DFT results

hcp yttrium, (112̄0) surface plane, t_film = 10.8 Å | GGA-PBE | work function 2.99 eV [experiment: Y (P63/mmc): work function = 3.1 eV (photoelectric measurement)]
orthorhombic GaAl₂Sb₃ in Imm2, No. 44, (0 1 0) surface plane, t_film = 6.5 Å | GGA-PBEsol | work function 4.81 eV
orthorhombic Hf₂ZrMoPb₂ in Immm, No. 71, (0 0 1) surface plane, t_film = 22.7 Å | GGA-PBE | work function 4.15 eV
orthorhombic platinum digermanide in Pnnm, No. 58, (0 1 0) surface plane, t_film = 6.3 Å | GGA-PBE | work function 4.57 eV
HfPtSi in Pnma, (001) surface, 11.2 Å film | vdW-DF2 | work function 3.99 eV
B2 LuAu in Pm-3m, (110) surface, 20.0 Å film | GGA-PBE | work function 3.60 eV
corundum-type Ti2O3 in R-3c, (0001) surface, 9.3 Å film | PBE+U | work function 3.49 eV [experiment: Ti2O3 (R-3c): work function = 3.9 eV (single crystal, (10-12) face, UHV cleaved)]
TiW in Cmmm, (010) surface, 4.5 Å film | GGA-PBE | work function 4.14 eV
tetragonal TaVRu₂ in P4/mmm, No. 123, (1 1 0) surface plane, t_film = 6.2 Å | GGA-PBE | work function 4.66 eV
tetragonal PbSn₄ in I4̄m2, No. 119, (1 0 0) surface plane, t_film = 7.0 Å | GGA-PBE | work function 4.03 eV
orthorhombic TiWSi₄ in F222, No. 22, (1 1 0) surface plane, t_film = 8.0 Å | GGA-PBE | work function 4.40 eV
ScAg2Al in Fm-3m, (110) surface, 9.2 Å film | GGA-PBEsol | work function 4.07 eV
hexagonal titanium aluminide in P6̄m2, No. 187, (112̄0) surface plane, t_film = 8.6 Å | GGA-PBEsol | work function 3.06 eV
Hf3VSe8 in C2/m, sheet, 1 layer | optB88-vdW (remark: doubtful) | work function 5.49 eV
titanium nitride, (1 1 0) surface plane, t_film = 4.5 Å | r²SCAN | work function 3.12 eV [experiment: TiN (Fm-3m): work function = 4.6 eV]
monoclinic NbW₂S₅Se in Cm, No. 8, two-dimensional crystal, 2-layer | rev-vdW-DF2 (remark: doubtful) | work function 5.98 eV